With HSE, we obtain for AuBiOTe [Cmme] (at 4.5 GPa) a theoretical VBM–CBM gap of 0.43 eV.
With PET-MAD-S 1.6 (machine-learned potential), we obtain for Ir$_{2}$Zn$_{3}$ [R-3m, No. 166] an average volume per atom of 13.8 Å³/atom.
With PET-OMAD-S (machine-learned potential), we obtain for BeCu$_{2}$SiTe$_{4}$ [I-42m, No. 121] an average volume per atom of 24.7 Å³/atom.
Calculations on TiNb$_{2}$RuN$_{2}$ [Imm2, No. 44] (constrained to the TiMo$_{2}$RuN$_{2}$ lattice) with DFT-LDA yield a density of electronic states g(E) within roughly 0.2 eV on either side of the Fermi level of 0.465 states/eV per atom.
With HSE12s, we obtain for VCr$_{3}$ [Immm, No. 71] an average volume per atom of 11.4 Å³/atom.
With PET-MAD-S 1.6+D3(BJ) (machine-learned potential), we obtain for AlAsSiSe [P3m1, No. 156] a min. optical phonon freq. at Γ (imag. as negative) of 71.07 cm⁻¹.
Calculations on Ti2InN [P63/mmc] with OFR2 yield a ΔH$_{f}$ of -1.23 eV per atom.
With rVV10, we obtain for ZrCl4 [I-42m] (at 2 GPa) a min. optical phonon freq. at Γ (imag. as negative) of 88.61 cm⁻¹.
Calculations on Sc$_{2}$RuNi [P4/mmm, No. 123] (at 10 gigapascals) with GGA-PBEsol yield a theoretical VBM–CBM gap of 0.00 eV.
With HISS+SOC, we obtain for RbMg$_{4}$Sb$_{3}$ [P4/mmm, No. 123] (at 2 gigapascals) (remark: without LO-TO splitting) an ω$_{max}$(Γ) of 295 cm⁻¹.
Calculations on CuC$_{4}$N$_{2}$H$_{4}$Cl$_{2}$ [C2/m, No. 12] (at 3 gigapascals) with r2SCAN+D3(BJ) yield a maximum atom-resolved spin moment of 0.606 μ_B.
With GGA-PBEsol, we obtain for RbScTe$_{2}$ [P-3m1, No. 164] a bulk elastic modulus of 33 GPa.
Calculations on Ti$_{6}$Al$_{2}$O [Fm-3m, No. 225] with DFT-LDA yield an average volume per atom of 14.3 Å³/atom.
Calculations on CaAuZn3 [I4mm] with GGA-PBEsol yield a theoretical VBM–CBM gap of 0.00 eV.
With DFT-LDA, we obtain for CsRbLi$_{4}$Sb$_{2}$ [Pmm2, No. 25] a bulk elastic modulus of 19 GPa.
Calculations on Zr2Mg [I4/mmm] (on the lattice of Zr2Cd) with r²SCAN yield a min. optical phonon freq. at Γ (imag. as negative) of 136.1 cm⁻¹, an ab-plane electron-phonon resistivity at 300 K of 45.21 uOhm cm, a phonon contribution to the c-axis resistivity at 300 K of 82.28 uOhm cm, an electron-phonon coupling constant λ of 0.666 and a conduction-electron mean free path at 300 K of 3.745 nm.
Calculations on Ga2Ge2TeS [P2/m] with DFT-LDA yield a ΔH$_{f}$ of -0.32 eV per atom.
With LAK, we obtain for TiSi2 [P21/m] a density of electronic states g(E) within roughly 0.4 eV on either side of the Fermi level of 0.258 states/eV per atom.
With r²SCAN, we obtain for Ti$_{2}$WAl [P4/mmm, No. 123] a θ$_{D}$ from elastic constants of 414.8 K.
With HISS, we obtain for D03 Fe$_{3}$Ga (at 6 gigapascals) a density of electronic states g(E) within roughly 0.2 eV on either side of the Fermi level of 0.299 states/eV per atom, a spin polarisation in the vicinity of the Fermi level of -33.13 % and a maximum atom-resolved spin moment of 3.258 μ_B. In the lab, Fe3Ga (Fm-3m) at ambient pressure shows an ordered moment of 1.5 μB (for Fe, 298 K, site A).
With LDA+U, we obtain for LiFeF4 [Cmmm] (+0.8% uniaxial strain along [100]) a maximum atom-resolved spin moment of 4.225 μ_B.
With GGA-PBEsol, we obtain for TiCd$_{2}$ [P6/mmm, No. 191] (remark: without LO-TO splitting) an ω$_{max}$(Γ) of 188 cm⁻¹.
With MS2, we obtain for L10 MnNi [P4/mmm, No. 123] an average volume per atom of 12.1 Å³/atom. Measurements on MnNi (P4/mmm) find a volume of 11.89 Å³/atom (diffraction).
Calculations on Hf$_{2}$Ti$_{4}$CN$_{3}$ [C2, No. 5] with r²SCAN yield a ΔH$_{f}$ of -1.52 eV per atom.